DFT results

Task: estimate the revTPSS result for Nb3Br8 (space group R-3m) (remark: it relaxed far from the starting structure).
Answer: formation energy -0.98 eV/atom

Task: estimate the DFT (PBE) result for dolomite CaMg(CO3)2 (space group R-3).
Answer: formation energy -2.16 eV/atom
Measurements on it find a formation enthalpy of -2326.3 kJ/mol, or -2.411 eV/atom (dolomite, 298 K).

Task: estimate the revPBE result for AlN (aluminum nitride) (space group F-43m, #216).
Answer: formation energy -1.21 eV/atom
In experiments on AlN (P63mc), the formation enthalpy is -318 kJ/mol (298.15 K).

Q: What does HSE06 hybrid DFT give for Pd3P2S8 (palladium thiophosphate) (space group P-3m1, #164)?
A: The formation energy is -0.45 eV/atom.

Task: estimate the BLYP result for hexagonal La2O2S (space group P-3m1).
Answer: formation energy -3.29 eV/atom
Experimentally, it has a formation enthalpy of -1724 kJ/mol (powder, average of compiled experimental values).

Q: What does r2SCAN+U+rVV10, corrected for spin-orbit coupling give for MoI2 (molybdenum diiodide) (space group Cmce, #64)?
A: The formation energy is -0.12 eV/atom.
As measured, MoI2 (Cmce) has a formation enthalpy of -105 kJ/mol.

Task: estimate the DFT-LDA result for empressite (AgTe) (remark: it relaxed far from the starting structure).
Answer: formation energy 0.01 eV/atom

Task: estimate the r2SCAN+rVV10 result for spinel-type potassium tetracyanomercurate.
Answer: formation energy 0.00 eV/atom
Measurements on it find a formation enthalpy of -32.2 kJ/mol.

Q: What does vdW-DF3-opt2 give for TlBiS2 (thallium bismuth sulfide) (space group R-3m, #166)?
A: The formation energy is -0.47 eV/atom.

Task: estimate the r2SCANh result for lacunar spinel GaNb4S8.
Answer: formation energy -1.22 eV/atom

Task: estimate the DFT (PBE) result for AsI3 (arsenic triiodide) (space group R-3, #148) (remark: it relaxed far from the starting structure).
Answer: formation energy -0.20 eV/atom
As measured, it has a formation enthalpy of -58 kJ/mol (298 K).

Q: What does revPBE+D3 give for CdI2-type iron(II) iodide (remark: D3 may have made this false)?
A: The formation energy is -0.19 eV/atom.
Measurements on it find a formation enthalpy of -113 kJ/mol (298 K).

Q: What does HSEsol give for LuCoC2 (space group Amm2, #38)?
A: The formation energy is -0.26 eV/atom.

Task: estimate the optB88-vdW result for CoB (space group Pnma).
Answer: formation energy -0.34 eV/atom

Task: estimate the r2SCAN meta-GGA result for δ-NbNi3.
Answer: formation energy -0.28 eV/atom
In experiments on it, the formation enthalpy is -130 kJ/mol (give or take 0.049, by calorimetry).

Task: estimate the B3LYP result for rocksalt cesium fluoride (space group Fm-3m, #225).
Answer: formation energy -2.82 eV/atom
As measured, it has a formation enthalpy of -554.7 kJ/mol, or -2.875 eV/atom (298 K).

Q: What does DFT (PBEsol) give for MnSO4 (space group Cmcm)?
A: The formation energy is -1.45 eV/atom.
In experiments on MnSO4 (Cmcm), the formation enthalpy is -1065.2 kJ/mol (orthorhombic).

Q: What does DFT (PBEsol) give for MnPS3 (manganese phosphorus trisulfide) (space group C2/m, #12)?
A: The formation energy is -0.37 eV/atom.

Q: What does MACE-MPA-0 (a learned potential that was trained on PBE), at its own relaxed structure and not DFT's give for cubic antimony trioxide?
A: The formation energy is -1.28 eV/atom.
Measurements on it find a formation enthalpy of -344.3 kcal/mol for Sb4O6, or -1.493 eV/atom (senarmontite, 298 K).

Task: estimate the revTPSS result for BaPd(IO3)4 (space group P1, #1).
Answer: formation energy -0.67 eV/atom

Q: What does r2SCAN+D3 give for gamma-CuTi-type TiAg?
A: The formation energy is -0.06 eV/atom.
In the lab, TiAg (P4/nmm) shows a formation enthalpy of -3.199 kJ/mol (powder, direct synthesis calorimetry).

Task: estimate the r2SCANh result for Pb3(B3O7)(NO3) (space group Pnma, #62).
Answer: formation energy -1.74 eV/atom

Q: What does DFT (PBE) give for KAg2SbS4 (space group I-42m, #121)?
A: The formation energy is -0.39 eV/atom.

Task: estimate the HSE06 hybrid DFT result for hexagonal yttrium orthoaluminate.
Answer: formation energy -3.37 eV/atom
Experiment gives YAlO3 (perovskite, Pnma) a formation enthalpy of -1813.4 kJ/mol (298 K).